Within DFT (PBEsol), V<sub>2</sub>FeCo<sub>3</sub> (C2, no. 5) (+3% biaxial strain in the (001) plane) is found to have a longest Co bond length in the first coordination shell of 2.695 Å and a perpendicular strain ε<sub>⊥</sub> along the (001) normal of -2.112 %.

LaCN<sub>2</sub>Cl (P2<sub>1</sub>/m, no. 11) was studied in revTPSS, where its electron effective mass equals 1.94 m_e.

Within r2SCANh, Y2InGaAl3N7 (Cm) is found to have a calculated energy band gap of 2.77 eV.

wurtz-kesterite copper zinc silicon sulfide (-4.5% biaxial strain in the (001) plane) was studied in DFT (PBEsol), where its electron effective mass equals 0.37 m_e.

Na<sub>3</sub>In<sub>3</sub>Ga<sub>2</sub>N<sub>6</sub> (P-6, no. 174) was studied in SevenNet-l3i5 (machine-learned potential), where its Voigt–Reuss–Hill shear modulus equals 31.18 GPa, its E<sub>VRH</sub> equals 80.51 GPa, its elastic constant C<sub>11</sub> equals 100.8 GPa, its elastic constant C<sub>12</sub> equals 47.35 GPa, its elastic constant C<sub>13</sub> equals 39.14 GPa and its elastic constant C<sub>33</sub> equals 126.8 GPa.

Ag<sub>2</sub>MnCl<sub>4</sub> (I-4, no. 82) was studied in hybrid DFT (HSE06), where its electron effective mass equals 0.41 m_e.

thortveitite (scandium disilicate) (C2/m, no. 12) was studied in hybrid DFT (HSE06), where its volume per atom equals 11.5 Å^3/atom. As measured, Sc2Si2O7 (C2/m) has a volume of 11.47 Å³/atom (diffraction).

tin diselenide (SnSe<sub>2</sub>) (R-3m, no. 166) was studied in rev-vdW-DF2, where its electron effective mass equals 0.32 m_e. Measurements on SnSe2 (trigonal, P-3m1) find an electron mass of 2.9 m_e (density-of-states).

AgCu<sub>4</sub>PtSn<sub>2</sub> (Pmm2, no. 25) (on the lattice of AgCu4NiSn2) was studied in DFT (r2SCAN), where its mean nearest-neighbour distance equals 2.661 Å and its average Pt-site bond length (12 nearest neighbors) equals 2.743 Å.

Within PET-OMat-S (machine-learned potential), In<sub>3</sub>Ga<sub>4</sub>P<sub>3</sub>As<sub>4</sub> (R3m, no. 160) is found to have an elastic constant C<sub>44</sub> of 29.56 GPa, a Voigt-Reuss-Hill Poisson ratio ν<sub>VRH</sub> of 0.258, an empirically estimated Vickers hardness of 4.998 GPa, a polycrystalline longitudinal sound velocity of 4.586 km/s, a speed of sound (shear waves, polycrystal) of 2.619 km/s and a Debye characteristic temperature from elastic data of 296.4 K.

CdPb7Te8 (R3m) (on the lattice of CdHg7Te8) was studied in AM05 (remark: doubtful: the gap is so narrow that the bands may be crossed or inverted), where its calculated direct band gap equals 0.305 eV.

Mo<sub>4</sub>GaSiC<sub>2</sub> (P-6m2, no. 187) was studied in DFT (PBEsol), where its electronic density of states near the Fermi level (within about 0.2 eV) equals 0.524 states/eV per atom.